Simulation summary

| crystal | space group | case | method | result | observed |
|---|---|---|---|---|---|
| BiPtI | Cmcm | - | r2SCAN+rVV10 | density 10.32 g/cm³; energy of cohesion 3.51 eV atom⁻¹; N(E_F) 0.371 per eV per atom | - |
| RbNa2AuO2 | Pnnm | temperature: 300 | Boltzmann equation in PET-MAD, on a structure that the potential relaxed and DFT didn't | mean lattice thermal conductivity κ_L at 300 K (BTE, machine learning potential) 2.02 W/m·K; lattice thermal conductivity along the most conductive direction at 300 K from the Boltzmann transport equation with a machine-learned potential 2.23 W/m·K; lattice thermal conductivity along the least conductive direction at 300 K (BTE, machine-learned potential) 1.83 W/m·K; lattice thermal conductivity anisotropy ratio κ_max/κ_min at 300 K (BTE, machine-learned potential) 1.22; mean lattice contribution to the thermal conductivity at 300 K with all elements monoisotopic (Boltzmann equation, machine-learnt potential) 2.02 W/m·K; MLIP-predicted mean relative line width of the phonon modes at 300 K from the Peierls-Boltzmann equation 3.6 % | - |
| SiAsH | Cmc21 | - | HSE06+D3 | cell volume per atom 16 Å³/atom | - |
| Be2AlB4 | Immm | - | anisotropic Eliashberg theory in r2SCAN | Tc within anisotropic Migdal-Eliashberg theory at the r2SCAN level 4.7 K | - |
| Na2MgSi5O12 clinopyroxene | - | - | r2SCAN | cell volume per atom 10 Å³/atom | volume 10.20 Å³/atom (diffraction) |
| BaMg2Tl2 | I4/mmm | - | r2SCAN, for the best-conducting or the mean polarisation | first plasmon energy E_p (best-conducting or mean polarisation) 9.88 eV | - |
| CaSi2H4I2 | C2/m | - | r2SCAN+rVV10 | formation enthalpy -0.6 eV atom⁻¹ | - |
| TlSbS2 | R-3m | - | r2SCAN+rVV10 | cell volume per atom 25 Å³/atom | TlSbS2 (P-1): volume 26.66 Å³/atom (diffraction) |
| Na3Pt7B2 | R-3m | - | r2SCAN | ρ_ph(300 K) along the best-conducting direction (r2SCAN) 16.78 μΩ·cm; r2SCAN electrical resistivity anisotropy ratio (max/min) 1.39; electrical resistivity due to phonon scattering at 77 K, calculated with Ziman's formula and the r2SCAN functional 3.96 μΩ·cm; temperature coefficient of the phonon-limited resistivity at 300 K in r2SCAN 0.36 % per K; Drude relaxation time at 300 K (r2SCAN) 10.1 fs; unscreened plasma frequency ω_p from the r²SCAN functional 4.86 eV | - |
| Mo2CoB2 | Immm | - | r2SCAN | solar-weighted absorptance of a planar surface 41 %; plasmonic FOM (−Re ε/Im ε) at 450 nm 0.00; R at 450 nm 53 %; polarised reflectance contrast ΔR at 450 nm 7 points | - |
| ThAsSe | I4/mmm | - | r2SCAN+rVV10, from the optical spectrum | conduction-electron plasma energy 4.06 eV | - |
| Heusler YPd2Sn | - | - | linear response in PBEsol | electron-phonon coupling constant 1.37 | electron–phonon coupling constant 0.7 (polycrystal, by McMillan's formula, inverted McMillan formula from Tc and the Debye temperature) |
| Na4Nb3SbO12 | R-3 | - | r2SCAN | density 4.84 g/cm³; decomposition energy (negative if stable) 11 meV atom⁻¹; energy of cohesion 5.50 eV atom⁻¹ | - |
| Th2(CN2)N2 | Cmce | - | r2SCAN | formation enthalpy -1.5 eV atom⁻¹ | - |
| TlCu3TiSe4 | P-43m | - | r2SCAN+rVV10 | formation enthalpy -0.5 eV atom⁻¹ | - |
| KNbSe2 | P63/mmc | - | HSE06 | magnetization M 0.0 μ_B/atom | - |
| NaLiSO4 | P1 | - | r2SCAN | cell volume per atom 12 Å³/atom | NaLiSO4 (P31c): volume 11.83 Å³/atom (296 K, diffraction) |
| LiNiSb | F-43m | - | r2SCAN | theoretical E_gap 0.0 eV | - |
| cotunnite-type CaH2 | - | - | r2SCAN+rVV10 | pressure dependence of the mean index of refraction d⟨n⟩/dP 5.03 10⁻³ per GPa; largest stress-optical coefficient 4.88 per TPa; maximum acousto-optical figure of merit n⁶p²/(ρv³) for longitudinal sound waves 1.18 10⁻¹⁵ s³/kg; maximum n⁷p²/(ρv) for Brillouin scattering 114 10⁻⁹ m² s/kg | - |
| LiCoSi2 | Cmcm | - | PBE | formation enthalpy -0.4 eV atom⁻¹ | - |
| Fe3PtAl2 | P-3m1 | - | PBE | density 8.97 g/cm³; decomposition energy (negative if stable) 46 meV atom⁻¹; energy of cohesion 4.95 eV atom⁻¹; N(E_F) 0.99 per eV per atom | - |
| KBa2NH2 | R-3m | - | r2SCAN | pressure dependence of the mean index of refraction d⟨n⟩/dP 25.36 10⁻³ per GPa; largest stress-optical coefficient 76.68 per TPa; maximum acousto-optical figure of merit n⁶p²/(ρv³) for longitudinal sound waves 50.58 10⁻¹⁵ s³/kg; maximum n⁷p²/(ρv) for Brillouin scattering 892.9 10⁻⁹ m² s/kg | - |
| Tl4I3Br | Im-3m | - | r2SCAN+rVV10, averaged at 300 K | avg. m_h* 0.59 mₑ | - |
| SrWN3 | P1 | - | PBEsol | magnetization M 0.0 μ_B/atom | - |